Q: What does HSE06 give for BaYBSe₄ (space group P2₁/m)?
A: The unit-cell parameter a is 6.476 angstrom, the unit-cell edge length b is 6.693 angstrom and the c lattice constant is 8.599 angstrom.

Q: What does PBEsol give for the (100) face of gold thallium sulfide (AuTlS₂) (space group P4/mbm) (14.8 Å thin film)?
A: The E_vac − E_CBM is 5.0 eV.

Task: estimate the HSE06 result for the (110) face of Mg-La-Au-Ag compound Mg₄La₂AuAg (space group Amm2) (6.0 Å thin film) (remark: doubtful: it includes the strain energy of another functional's geometry).
Answer: surface formation energy 1.1 J/m2

Q: What does HSE06 give for the (010) face of Pd-Ni-Sn compound PdNiSn₄ (space group P2₁/c) (13.9 Å thin film) (remark: doubtful)?
A: The DOS within ~0.2 eV of E_F is 0.257 states/eV per atom.

Task: estimate the PBEsol result for NaPSe₃ (100) (space group P1̄) (5.9 Å thin film).
Answer: E_vac − E_CBM 4.1 eV

Task: estimate the PBEsol result for niobium gold nitride (Nb₃AuN) (space group R3̄m).
Answer: DOS within ~0.4 eV of E_F 0.739 states/eV per atom

Q: What does HSE06 give for a neutral Cu vacancy (V(Cu)) in barium copper gold oxide (Ba₂CuAuO₄) (space group P4/mmm) (32-atom supercell) (remark: doubtful)?
A: The total spin moment per cell is 4.933 Bohr magnetons.

Q: What does r²SCAN+D3(BJ) give for In substituting for Sc (In(Sc)) in RbScGeBr₆ (space group P312) (site fraction 1/6) (remark: doubtful: it includes the strain energy of another functional's geometry)?
A: The ΔE_sub is 3.9 eV.

Task: estimate the HSE06 result for a neutral O vacancy (V(O)) (next to 1 Te) in Rb₂TeO₄ (space group I4/mmm) (35-atom supercell).
Answer: theoretical width of the largest electronic gap close to E_F 3.253 eV and theoretical E_gap (HOMO-LUMO) 3.253 eV

Task: estimate the TM result for Hf substituting for Ti (Hf(Ti)) in titanium molybdenum silicide (TiMoSi) (space group P31m) (site fraction 1/9).
Answer: DOS within ~0.4 eV of E_F 0.829 states/eV per atom

Task: estimate the PBEsol result for the (110) face of Ti-Nb-V-Ir compound TiNbVIr (space group F4̄3m) (10.9 Å thin film).
Answer: surface formation energy 2.7 J/m2

Q: What does r2SCAN give for Zr₄Pt₄SiGe₃ (space group Pm)?
A: The volumetric mass density is 11.36 g/cm³, the average nearest-neighbour interatomic distance is 2.599 angstrom, the unit-cell parameter a is 6.684 angstrom, the unit-cell edge length b is 3.966 angstrom, the c lattice constant is 7.670 angstrom and the cell angle beta (conventional cell) is 90.31 °.

Q: What does r2SCAN give for the (100) face of Au-Cu compound Au₃Cu₇ (space group C2/m) (6.6 Å thin film)?
A: The average nearest-neighbour interatomic distance is 2.577 angstrom, the separation of the film's two opposite outermost atomic planes is 5.179 angstrom and the shortest interatomic distance is 2.552 angstrom.

Q: What does AM05 give for bcc Fe (space group Im3̄m)?
A: The DOS within ~0.4 eV of E_F is 0.949 states/eV per atom, the electron spin polarization in an energy window around E_F is 35.06 % and the maximum site-projected spin moment is 2.106 Bohr magnetons.
Measurements on Fe (Im-3m) find an ordered moment of 2.2 μB (for Fe, neutron scattering).

Q: What does MACE-MPA-0 (machine-learned potential) give for Mn substituting for Ta (Mn(Ta)) in A15 Ta₃Au (space group Pm3̄n) (site fraction 1/24)?
A: The ΔE_sub is 0.2 eV.

Task: estimate the HSE06 result for a neutral Te vacancy (V(Te)) (site 4 of 4) in TaMo₂Se₂Te₄ (space group P3m1) (relative to the pure elements, supercell of 36 atoms) (remark: doubtful: it includes the strain energy of another functional's geometry).
Answer: formation enthalpy 2.8 eV

Task: estimate the HSE06 result for Ti₂AlN MAX phase (101̄0) (10.3 Å thin film).
Answer: vacuum work function 3.9 eV

Task: estimate the optB86b-vdW result for a neutral La vacancy (V(La)) in lanthanum nickel silicide (LaNi₄Si) (space group Cmmm) (relative to the pure elements, supercell of 36 atoms) (remark: doubtful: it includes the strain energy of another functional's geometry).
Answer: formation enthalpy 4.2 eV

Task: estimate the r2SCAN result for a neutral Si vacancy (V(Si)) (next to 6 Ir and 3 Ti) in titanium iridium silicide (TiIrSi) (space group P31m) (27-atom supercell) (remark: doubtful: the average over energy may be far from the value at the Fermi level itself, and can even change the other way).
Answer: DOS within ~0.4 eV of E_F 0.576 states/eV per atom

Q: What does HSE06 give for the (101̄0) face of magnesium platinum aluminum germanide (Mg₃PtAl₃Ge₂) (space group P6̄2m) (11.7 Å thin film)?
A: The DOS within ~0.2 eV of E_F is 0.158 states/eV per atom.

Task: estimate the PBEsol result for ordered Sn₀.₅Si₀.₅O₂ (space group Pc).
Answer: heat of formation -2.1 eV/atom

Q: What does PET-OMat-S (machine-learned potential) give for the (100) surface of CrIr3 (space group Pmmn) (8.5 Å film)?
A: The surface formation energy is 2.5 J/m2.

Q: What does PBEsol give for the (100) face of terbium gold silicide (TbAu₂Si₂) (space group I4/mmm) (4.2 Å thin film)?
A: The vacuum work function is 4.4 eV.

Q: What does LDA give for N substituting for S (N(S)) (4-fold site) in palladium sulfide (Pd₃S₈) (space group R3̄) (site fraction 1/24) (remark: doubtful: it includes the strain energy of another functional's geometry)?
A: The ΔE_sub is 1.2 eV.